Within TPSS, TaNbO4 (space group Pmmm) is found to have a density of states within about 0.4 eV of the Fermi energy of 0.414 states/eV per atom. Within PBE+D3(BJ), InGa$_{3}$Se$_{3}$S (space group P3m1, No. 156) (-2% (0001) biaxial strain) is found to have a V/N of 24.1 Å³ per atom. MgZnO$_{2}$ (space group Pmc2$_{1}$, No. 26) was studied in PBEsol, where its theoretical lowest direct band-gap energy E$_{dir}$ equals 2.002 eV. When MgZnO2 (alloy, P63mc) is measured, the band gap is 4.5 eV (film). Within optB88-vdW, Mo$_{3}$WS$_{8}$ (space group Imm2, No. 44) (remark: doubtful) is found to have an electron effective mass of 0.64 m₀. NiCu2Zn (space group P4/mmm) was studied in PBE, where its V/N equals 12.1 Å³ per atom. Experiment gives it a volume of 12.01 Å³/atom (diffraction). Within PBEsol, Bi$_{2}$FeAlO$_{6}$ (space group R3, No. 146) (uniaxially strained by +1.5% along [0001]) (remark: not the ground state) is found to have a mean lateral strain ε$_{lat}$ of -0.217 %. Al$_{4}$SbPAs$_{2}$ (space group Pm, No. 6) (-3% (001) biaxial strain) was studied in r²SCAN, where its lowest ω$_{opt}$(Γ) (< 0 if imaginary) equals 56.54 cm^-1. Within HSE06@PBE, LuYAl2O6 (space group P4/mmm) is found to have a theoretical electronic band gap of 4.78 eV. Within PBE, GaAlP$_{2}$ (space group R3m, No. 160) is found to have a V/N of 20.9 Å³ per atom. PbGeO4 (space group I41md) was studied in MACE-MPA-0 (machine-learned potential), where its formation enthalpy equals -1.30 eV/atom. Mg$_{3}$ZnO$_{4}$ (space group P3m1, No. 156) was studied in PBE, where its hole conductivity effective mass (directional harmonic mean) equals 0.995 m₀. Within PBE, InAl$_{2}$Sb$_{3}$ (space group Cm, No. 8) (ordered, space group Cm, 50% unlike pairs) is found to have a theoretical electronic band gap of 0.56 eV.